Calculated properties

Y3CoZn2 (space group P4/mmm), at 1 GPa | DFT-r2SCAN | total magnetic moment per atom 0.09 μ_B/atom
VW3O8 (space group Immm) | DFT-HSE06 | total magnetic moment per atom 0.08 μ_B/atom
zinc-blende CdTe (space group F-43m), +1.5% shear strain between [001] and [110] | DFT-r2SCAN | strain energy 0.513 meV atom⁻¹ | τ_shear 0.299 GPa
SrCaZnP₂ (space group Cmc2₁, No. 36), (001) plane strained biaxially by -2% | DFT-HSE06 | largest P–ligand distance in the first coordination shell 3.088 angstrom | ε_zz (z normal to the (001) plane) 2.206 %
Zr₃TiO₈ (space group Pmm2, No. 25) | DFT-PBEsol | heat of formation -3.39 eV per atom
B19 TiAu (space group Pmma, No. 51), 7.5 GPa | MACE-MPA-0 (machine-learned potential) | cell volume per atom 16.2 Å³ per atom [experiment: TiAu (Pm-3m) at ambient pressure: volume 17.23 Å³/atom (diffraction)]
GeP₂O₆F₂ (space group P3̄, No. 147), lattice parameters set to SnP₂O₆F₂ values | rev-vdW-DF2 (remark: doubtful) | hole effective mass (harmonic mean over directions) 3.366 m_e
GaAl₅As₄Sb₂ (space group P3m1, No. 156), +5.4% [0001]/[11̄00] shear strain | MACE-MPA-0 (machine-learned potential) | strain energy 5.870 meV atom⁻¹ | τ_shear 1.367 GPa